Simulation summary

formula & symmetry & system & theory & result & experiment \\
\hline
trigonal ordered MgS$_{0.75}$Te$_{0.25}$ & P3m1, no. 156 & - & DFT (r2SCAN) & volume per atom 25.0 Å³ per atom & - \\
tetragonal Co$_3$Cu$_3$Cd$_2$N$_2$ & P$\bar{4}$m2, no. 115 & (001) plane strained biaxially by +1.6% & HSE03 & computed band-gap energy 0.00 eV & - \\
tetragonal Ca$_2$CuO$_2$Cl$_2$ & I4/mmm, no. 139 & - & TPSS & N(E) within ~0.2 eV of E$_F$ 0.122 states/eV per atom & - \\
orthorhombic ordered Hf$_{0.5}$Zr$_{0.5}$GeO$_4$ & Cmm2, no. 35 & - & DFT-PBEsol & electron band mass 0.43 m_e & - \\
tetragonal VO$_2$ & P4$_2$/mnm, no. 136 & same cell size and shape as SnO$_2$ & DFT-PBEsol & computed band-gap energy 0.00 eV & unstrained VO2 (phase not stated): band gap = 0.6 eV (approximate value) \\
orthorhombic BN & Fmm2, no. 42 & -3% axial strain along [010] at fixed cross-section & rev-vdW-DF2 & computed band-gap energy 3.19 eV & unstrained BN (hexagonal, P63/mmc): band gap = 5.9 eV \\
rhombohedral ordered AlP$_{0.4}$As$_{0.4}$Sb$_{0.2}$ & R3m, no. 160 & - & DFT-PBE & mass density 3.289 g/cc; average distance from each atom to its closest neighbor 2.447 angstrom; lattice parameter a 4.055 angstrom; unit-cell parameter c 49.83 angstrom; mean Al-site bond distance (CN = 4) 2.488 angstrom & - \\
L12 ScPt3 & Pm-3m & - & SevenNet-0 (machine-learned potential) & E$_f$ -1.04 eV atom⁻¹ & formation enthalpy = -380 kJ/mol \\